{"formula": "3R-MoTe2", "xc": "HSE06", "calculated smallest valence-to-conduction band separation at the same k-point [eV]": 1.48, "calculated band-gap energy (incl. SOC) [eV]": 1.19, "measured": "MoTe2 (2H, P63/mmc): band gap 0.88 eV (300 K, infrared measurement at ambient conditions); MoTe2 (P63/mmc): smallest direct gap 1.06 eV (spectroscopic ellipsometry)"}
{"formula": "ScHf3Be4Ge4", "sg": "P-6m2", "case": "(20-21) surface", "xc": "PBEsol", "surface energy γ [J/m2]": 1.85}
{"formula": "Na2PdTe2", "sg": "Immm", "case": "spin-unpolarized", "xc": "r²SCAN+rVV10", "E_f [eV atom⁻¹]": -0.77}
{"formula": "LiSc2O3", "sg": "P-3m1", "xc": "r2SCAN", "E_f [eV atom⁻¹]": -3.17}
{"formula": "LaGdO3", "sg": "Pna21", "xc": "derived from displacements and Berry phases for the dielectric response (r²SCAN)", "mean polar phonon frequency [1/cm]": 77}
{"formula": "Hf4Be4AlGe3", "sg": "P-6m2", "xc": "PBEsol", "theoretical density [g cm⁻³]": 9.44, "formation energy ΔEcp relative to the most competing phases [meV per atom]": 34, "total density of states (TDOS) at EF [per eV per atom]": 0.31}
{"formula": "CsNb3O8", "sg": "P21/m", "case": "temperature: 300", "xc": "Boltzmann equation in r²SCAN", "r²SCAN-calculated mean κph at 300 K [W/(m·K)]": 1.28, "minimum over directions of the lattice thermal conductivity κl at 300 K from r2SCAN Boltzmann transport [W/(m·K)]": 0.55, "lattice thermal conductivity anisotropy ratio κ_max/κ_min at 300 K (BTE, r2SCAN)": 3.38, "r2SCAN BTE mode-averaged phonon linewidth normalized by frequency at 300 K [%]": 3.21, "relative coherence contribution to the lattice thermal conductivity at 300 K (BTE, r2SCAN) [%]": 21.03}
{"formula": "RbMoBr4", "sg": "P21/c", "xc": "r2SCAN", "theoretical density [g cm⁻³]": 4.21, "formation energy ΔEcp relative to the most competing phases [meV per atom]": 28, "atomisation energy per atom [eV atom⁻¹]": 3.16}
{"formula": "InAl2Sb3", "sg": "P-4m2", "xc": "r²SCAN+rVV10", "E_f [eV atom⁻¹]": -0.22}
{"formula": "Ti4CAs3", "sg": "P63/mmc", "xc": "r2SCAN", "bulk modulus B0 [GPa]": 146}
{"formula": "LiAlP2S6", "sg": "P-31c", "xc": "HSE06+D3", "magnetization M [Bohr magnetons per atom]": 0.00}
{"formula": "K5MnZrNbO5F6", "sg": "P-421m", "case": "(100) surface", "xc": "r²SCAN+U+rVV10", "surface energy γ [J/m2]": 0.87}